Computed values

## orthorhombic MoGe<sub>2</sub>, ε_[001] = +3%, uniaxial
DFT-r2SCAN results
lattice parameter a: 6.315 angstrom
unit-cell parameter b: 3.436 angstrom
cell parameter along the c axis: 8.836 angstrom
mass per unit volume: 8.357 g/cm3
average nearest-neighbor distance ⟨d<sub>NN</sub>⟩: 2.612 angstrom
distance from germanium to the closest atom in its first coordination shell: 2.547 angstrom
measured: MoGe2 (Pnma): a = 6.343, b = 3.451, c = 8.582 Å (diffraction, on the paper's own axes); unstrained MoGe2 (β, MoSi2 type, I4/mmm): density 8.91 g/cm³ (X-ray)

## ordered Hg<sub>0.5</sub>Zn<sub>0.5</sub>Se<sub>0.5</sub>Te<sub>0.5</sub> [R3m]
PBEsol+D3(BJ) results
remark: without LO-TO splitting
highest Γ-point phonon frequency: 218 1/cm

## Sr<sub>2</sub>ZrRuO<sub>6</sub> [I4/m]
DFT-PBEsol results
net spin moment: 0.20 μB/atom

## CoNi<sub>2</sub>Cu<sub>4</sub> [Imm2], ε_[010] = +2.25%, uniaxial
DFT-PBE results
longest Co bond length in the first coordination shell: 2.572 angstrom
average transverse strain: -0.811 %

## CuAlSSe [R3m], -1.5% isotropic strain within the (11-20) plane
DFT-PBE results
mean atomic volume: 20.5 Å³ per atom

## SrSnO3 [R-3], -1% uniaxial strain along [0001]
MACE-MPA-0 (machine-learned potential) results
mean atomic volume: 15.1 Å³ per atom
measured: unstrained SrSnO3 (Pnma): volume 13.07 Å³/atom (diffraction)

## ordered LiTa<sub>0.5</sub>Nb<sub>0.5</sub>O<sub>3</sub> [Fm-3m], under 2.5 GPa pressure
MACE-MPA-0 (machine-learned potential) results
mean atomic volume: 12.4 Å³ per atom

## ZnGeSb<sub>2</sub> [R3m]
AM05 results
DOS near E<sub>F</sub> (about ±0.2 eV): 0.235 states/eV per atom
mean magnitude of the group velocity on the Fermi surface: 4.984 10⁵ m/s

## Zn3O2Se [Imm2]
MACE-MPA-0 (machine-learned potential) results
wavenumber of the lowest-lying optical phonon at the Brillouin zone centre (negative if imaginary): 83.22 1/cm

## LiBiTi<sub>2</sub>O<sub>6</sub> [R3], -1% isotropic strain within the (0001) plane
DFT-PBE results
remark: doubtful
reciprocal of the direction-averaged inverse hole effective mass: 1.982 m₀

## Sc2InGaO6 [R3]
SevenNet-l3i5 (machine-learned potential) results
bulk elastic modulus: 172 GPa

## rock-salt GaN
DFT-PBE results
mean atomic volume: 9.7 Å³ per atom
measured: GaN (P63mc): volume 11.52 Å³/atom (diffraction)

## InGa<sub>4</sub>AlN<sub>6</sub> [Cm]
GFN1-xTB (tight binding) results
bulk elastic modulus: 94 GPa

## 2H-GaSb
WC results
remark: doubtful: it includes the strain energy of another functional's geometry
total energy per atom referenced to the zinc-blende (B3) structure: 9.86 meV atom⁻¹

## InSbO<sub>2</sub>S<sub>2</sub> [Cmmm]
DFT-PBE results
mass per unit volume: 5.094 g/cm3
average nearest-neighbor distance ⟨d<sub>NN</sub>⟩: 2.221 angstrom
lattice parameter a: 6.761 angstrom
unit-cell parameter b: 9.141 angstrom
cell parameter along the c axis: 3.510 angstrom
Sb-site bond length averaged over the 2 nearest neighbours: 2.066 angstrom

## W<sub>2</sub>PtNi [Pmmm]
PET-OMat-S (machine-learned potential) results
bulk elastic modulus: 257 GPa

## BaAg2GeS4 [I-42m], +1% biaxial strain in the (001) plane
DFT-PBEsol results
mean atomic volume: 23.0 Å³ per atom
measured: unstrained BaAg2GeS4 (I-42m): volume 23.36 Å³/atom (diffraction)

## TaVC2 [P63mc]
PET-MAD-S 1.6 (machine-learned potential) results
mean atomic volume: 12.1 Å³ per atom

## PbSnSTe [Pmm2], -3% isotropic strain within the (001) plane
MACE-MPA-0 (machine-learned potential) results
energy difference ΔE with respect to the unstrained lattice: 11.70 meV atom⁻¹
average in-plane normal stress (+ tensile, − compressive): -1.933 GPa

## ZrSiTe [P4/nmm]
DFT-PBE results
wavenumber of the lowest-lying optical phonon at the Brillouin zone centre (negative if imaginary): 68.49 1/cm

## NbMoN2 [P-3m1], -1% biaxial strain in the (0001) plane
DFT-r2SCAN results
DOS near E<sub>F</sub> (about ±0.2 eV): 0.383 states/eV per atom
mean magnitude of the group velocity on the Fermi surface: 6.178 10⁵ m/s
energy difference ΔE with respect to the unstrained lattice: 4.653 meV atom⁻¹
average in-plane normal stress (+ tensile, − compressive): -7.085 GPa

## ordered Cd<sub>0.25</sub>Hg<sub>0.75</sub>Se<sub>0.25</sub>Te<sub>0.75</sub> [P4/mmm]
PET-OMat-S (machine-learned potential) results
elastic constant C<sub>44</sub>: 15.16 GPa

## LiNi<sub>3</sub>Cu<sub>3</sub>Sn [Amm2]
DFT-PBEsol results
heat of formation: -0.06 eV atom⁻¹

## Ti4AlN5 [C2/m]
MACE-MPA-0 (machine-learned potential) results
mean atomic volume: 9.4 Å³ per atom